Computed values

MoCo₃ (P-6m2) by HSE (remark: doubtful: it relaxed to a cell whose proportions differ from the given one's by over 8%) → theoretical electronic band gap 0.00 eV
RbHg₂GaTe₄ (I222), constrained to the RbHg₂InTe₄ lattice by DSH → theoretical electronic band gap 2.15 eV
Al₂Si₄Se₁₁ (P-1) by r2SCANh → theoretical electronic band gap 2.52 eV
CaSc₂In₄ (I4/mmm) by r²SCAN → theoretical electronic band gap 0.00 eV
C₁₂H₉NOS₂ (P2₁/c), pressure: 1 GPa by DD-r2SCANH → theoretical electronic band gap 4.34 eV
Rb₃FeO₄ (I4/mmm), constrained to the K₃FeO₄ lattice by HSE (remark: doubtful: two programs disagree under PBEsol) → theoretical electronic band gap 0.96 eV
PdNi2InSb (P3m1), +3% biaxial strain in the (0001) plane by PBEsol+DMFT → theoretical electronic band gap 0.00 eV
TaNb₂Mo₂W₆ (Cm), (100) in-plane biaxial strain of -1% by r²SCAN → theoretical electronic band gap 0.00 eV
WPt₂S₄Te₂ (C2/m) by HSE (remark: doubtful: a missing or small moment may come from starting with too little spin, or none) → theoretical electronic band gap 0.00 eV
Si₇C₅Ge₂ (R3m), pressure: 4 GPa by HSE → theoretical electronic band gap 0.00 eV
MnFe₅Ni₂ (P4₂/mmc) by WC → theoretical electronic band gap 0.00 eV
Sb₃AsS₃ (R-3m) by OFR2 → theoretical electronic band gap 0.00 eV
PbCd₄Se₅ (Imm2) by DSH → theoretical electronic band gap 2.26 eV
cubic perovskite CdTiO₃ (Pm-3m) by GGA-PBEsol → theoretical electronic band gap 0.00 eV [expt.: CdTiO3 (phase not stated): band gap 2.8 eV]
LiSbO₃ (R-3c) by HSE → theoretical electronic band gap 3.89 eV
Zr4AlIn (Pm) by HSE → theoretical electronic band gap 0.00 eV
TiNbRh₂Cu (Ama2) by HISS → theoretical electronic band gap 0.00 eV
Al₄Te₃O₃ (Cm) by DSH → theoretical electronic band gap 2.64 eV
Ca₃SiO (Imma), +0.5% uniaxial strain parallel to [010] by r²SCAN → theoretical electronic band gap 0.30 eV [expt.: unstrained Ca3SiO (Imma): band gap 0.87 eV (powder, diffuse reflectance)]
Y6ScGaN8 (P2/m), +3% biaxial strain in the (001) plane, other dimensions held by GGA-PBEsol → theoretical electronic band gap 0.27 eV
Sc₇Ge₂Te₂ (Imm2) by r2SCAN-L → theoretical electronic band gap 0.00 eV
C₂N₂O₆S₂ (C2/c), pressure: 6 GPa by LDA → theoretical electronic band gap 3.56 eV
Mo₂Re₂S₇Se (P3m1), pressure: 1.5 GPa by HSE06+D3(BJ) → theoretical electronic band gap 0.00 eV
Pb₇S₅Se₂ (C2/m), (001) in-plane biaxial strain of +1.5% by HSE03+SOC (remark: doubtful: the gap is so narrow that the bands may be crossed or inverted) → theoretical electronic band gap 0.11 eV